| Compound | Symmetry | System | Method | V/N [A^3/atom] | experiment |
|---|---|---|---|---|---|
| ZnBeSe2 | P-4m2 | - | PET-OMAD-S (machine-learned potential) | 20 | - |
| 2H-SiC | P63mc | at 6 GPa | PET-MAD-S 1.6+D3(BJ) (machine-learned potential) | 10 | SiC (P63mc) at ambient pressure: volume = 10.34 Å³/atom (diffraction) |
| ordered In0.5Al0.5P | P3m1 | - | LDA | 22 | - |
| D022 titanium trialuminide | - | - | PBE | 16 | - |
| SnAg3 | P-3m1 | - | LDA | 18 | SnAg3 (Pmmn): volume = 18.49 Å³/atom (diffraction) |
| rutile tin dioxide | - | ε_biax = +4.5% in the (001) plane | PBE+D3(BJ) | 13 | unstrained SnO2 (P42/mnm): volume = 11.92 Å³/atom (diffraction) |
| α-Zr2N2S | - | ε_biax = +3% in the (0001) plane | r2SCAN | 15 | unstrained Zr2N2S (P-3m1): volume = 14.43 Å³/atom (diffraction) |
| Al2BP3 | P3m1 | - | PBEsol | 17 | - |
| α-lithium aluminum oxide | R-3m | - | PBE | 8 | LiAlO2 (P41212): volume = 10.52 Å³/atom (diffraction) |
| rock-salt yttrium monoselenide | - | ε_biax = -1% in the (001) plane | r2SCAN | 23 | unstrained YSe (Fm-3m): volume = 23.76 Å³/atom (diffraction) |
| rhombohedral germanium telluride | - | ε_biax = -2% in the (0001) plane | MACE-MPA-0 (machine-learned potential) | 28 | unstrained GeTe (Fm-3m): volume = 26.81 Å³/atom (diffraction) |
| NiCoW2 | Pmmm | - | PBEsol | 13 | - |
| LaSr | P4/mmm | - | PET-OMAD-S (machine-learned potential) | 41 | - |
| BeZnS2 | P-4m2 | -3.6% uniaxial strain along [100] | PET-OMAD-S (machine-learned potential) | 16 | - |
| HfTaVC2 | R3m | - | r2SCAN | 12 | - |
| rutile iridium oxide | - | ε_biax = +1.2% in the (001) plane | PBE | 11 | unstrained IrO2 (P42/mnm): volume = 10.68 Å³/atom (diffraction) |
| CsCl-type cesium bromide | Pm-3m | pressurized to 8 GPa | PET-OMAD-S (machine-learned potential) | 29 | - |
| SrAs | P-62m | - | LDA | 29 | - |
| TlKO2 | R-3m | - | LDA | 15 | - |
| ZnCd2S3 | I-4m2 | - | PBEsol | 23 | - |
| NaCl-type cadmium selenide | - | - | PBEsol | 22 | CdSe (P63mc): volume = 28.05 Å³/atom (diffraction) |
| cubic lithium bismuthide | Fm-3m | - | PBEsol | 18 | - |
| MgBa3S4 | Pm-3m | - | PBE | 31 | - |
| hexagonal vanadium diboride | - | pressurized to 5 GPa | LDA | 7 | VB2 (P6/mmm) at ambient pressure: volume = 7.82 Å³/atom (diffraction) |